DFT results

| Formula | Symmetry | Case | Theory | Remark | Result | experiment |
|---|---|---|---|---|---|---|
| Ge2Sc | Cmcm | - | r2SCAN+rVV10 | - | net magnetic moment μ 0.0 μB/atom | - |
| C3N6Sc2 | R-3c | B_{i} | DFT-r2SCAN | - | relaxation volume of one B interstitial 9.7 Å^3; B-induced change in net cell magnetic moment (one atom added) 1 μ_B | - |
| melilite-type Ba2Ge2O7Zn | - | - | DFT-r2SCAN | - | volumetric mass density 5.09 g/cm^3; energy relative to competing phases -22 meV per atom; cohesive energy 5.15 eV atom⁻¹ | - |
| Al6Fe5 | Immm | - | DFT-r2SCAN | - | modulus of rigidity (G) 79 GPa; modulus of elasticity in tension 198 GPa | - |
| In2SiS | I-42d | - | DFT-HSE06 | - | net magnetic moment μ 0.0 μB/atom | - |
| rutile O2Sn | - | (1 1 0) face | HSE06, as a correction to r2SCAN+rVV10 | - | HSE06 ionization potential 9.21 eV; HSE06 electron affinity of the most stable surface 6.31 eV | O2Sn (P42/mnm): ionisation energy = 8.6 eV, electron affinity = 4.9 eV |
| Mg3O6W | P2_1/c | - | DD-RSH-CAM with spin-orbit coupling | - | calculated DD-RSH-CAM minimum direct gap minus fundamental gap 0.00 eV | - |
| Se2TbTl | R-3m | (0001) face | band alignment (HSE06, as a correction to r2SCAN+rVV10) | 4f levels left out | lower of the HSE06 electron and hole injection barriers from GaAs -1.51 eV; Ev(GaAs) − Ev (HSE06, lowest-energy facet) -1.51 eV; HSE06 conduction band offset relative to GaAs for the most stable surface 1.80 eV | - |
| Gd3AlO6 | Cmc21 | - | r2SCAN+rVV10 | - | bulk modulus B 152 GPa | - |
| fergusonite LaNbO4 | - | - | r2SCAN+rVV10 | - | calculated band gap 4.2 eV | band gap = 4.35 eV (monoclinic fergusonite, powder, UV-vis diffuse reflectance) |
| Ti6Ge5 | Ibam | (101) surface | DFT-PBEsol | - | workfunction 4.1 eV | - |
| ScTi3N4 | Pm-3m | - | r2SCAN+rVV10 | - | enthalpy of formation -2.0 eV atom⁻¹ | - |
| Al2CuTi | P4/mmm | - | DFT-r2SCAN | - | net magnetic moment μ 0.0 μB/atom | - |
| CuS3SrY | Pnma | - | DFT-HSE06 | - | enthalpy of formation -1.9 eV atom⁻¹ | - |
| HfN6Sc3Ta2 | Cmcm | (0 2 1) face | DFT-r2SCAN | - | γ_surf 2.4 J m-2 | - |
| IrTi5 | Cmmm | (0 1 0) face | DFT-r2SCAN | - | adsorption energy of intact CH4 (r²SCAN) -0.14 eV | - |